DFT results

At the LDA level, AlB6N7 (space group No. 42) (1 GPa) shows a calculated minimum direct energy gap of 3.455 eV. At the PBE level, Pt3IrGeSi3 (space group No. 6) shows a DOS near EF (about ±0.2 eV) of 0.244 states/eV per atom. At the PBE+D3(BJ) level, TiSnS2Se2 (space group No. 10) shows an average Ti-site bond length (6 nearest neighbors) of 2.530 angstrom. According to PBE+D3(BJ), ZrPtSe4 (zirconium platinum selenide) (space group No. 10) (keeping the TiPtSe4 lattice) (remark: doubtful) has a DOS near EF (about ±0.2 eV) of 0.149 states/eV per atom. According to HSE06@PBE, TaNbS5 (tantalum niobium sulfide) (space group No. 10) has a calculated band gap of 1.26 eV. At the PET-MAD-S 1.6 (machine-learned potential) level, B3NPAs (space group No. 156) shows a shear modulus (VRH average) of 100.4 GPa, a polycrystalline Young's modulus (Hill) of 255.7 GPa, a single-crystal elastic constant C11 of 288.8 GPa, a single-crystal elastic constant C12 of 178.3 GPa, a single-crystal elastic constant C13 of 66.64 GPa and a single-crystal elastic constant C33 of 502.7 GPa. At the PBE level, Zr2Pb2P3Cl3 (space group No. 187) shows a theoretical density of 5.728 g/cm3, a nearest-neighbor distance averaged over all atoms of 2.703 angstrom, a lattice constant a of 6.274 angstrom, a unit-cell edge length c of 6.771 angstrom and an average Zr-site bond length (7 nearest neighbors) of 2.689 angstrom. At the PET-OMAD-S (machine-learned potential) level, CdZn2O3 (cadmium zinc oxide) (space group No. 186) (+2.4% [0001] uniaxial strain, lateral dimensions fixed) shows a strain energy of 4.885 meV atom⁻¹ and a stress along the uniaxial loading direction (positive for tension) of 4.969 GPa. At the r2SCAN level, RhSn (space group P63/mmc) shows a mean atomic volume of 19.0 Å^3/atom. Experimentally, RhSn (P213) has a volume of 16.92 Å³/atom (diffraction). At the r2SCAN level, NbTiBaLiO6 (space group No. 216) shows a calculated band gap of 2.09 eV. At the PET-OMat-S (machine-learned potential) level, Mn2NiO3 (space group P-3m1) shows a shear modulus (VRH average) of 74.92 GPa, a polycrystalline Young's modulus (Hill) of 193.7 GPa, a single-crystal elastic constant C11 of 263.1 GPa, a single-crystal elastic constant C12 of 108.8 GPa, a single-crystal elastic constant C13 of 98.44 GPa and a single-crystal elastic constant C33 of 261.9 GPa. At the PBEsol level, fluorite magnesium fluoride shows a mh* (harmonic average over directions) of 1.956 m₀. According to optB88-vdW, MoWSe2Te2 (space group No. 187) has a shear modulus (VRH average) of 27.37 GPa, a polycrystalline Young's modulus (Hill) of 67.85 GPa, a single-crystal elastic constant C11 of 143.0 GPa, a single-crystal elastic constant C12 of 35.61 GPa, a single-crystal elastic constant C13 of 12.34 GPa and a single-crystal elastic constant C33 of 47.39 GPa. At the SevenNet-0 (machine-learned potential) level, Nb2CGa MAX phase (space group No. 194) shows a softest optical mode frequency at q = 0 (negative if unstable) of 56.24 cm^-1. At the optB88-vdW level, MnNi (space group Amm2) (+1% uniaxial strain along [010]) shows a max. atomic spin moment ms of 2.358 Bohr magnetons, a strain energy of 0.476 meV atom⁻¹ and a stress along the uniaxial loading direction (positive for tension) of 1.204 GPa. At the r2SCAN level, Hf2TiMoN4 (space group P4mm) (at 6 GPa) shows a ΔV/V of -2.058 %.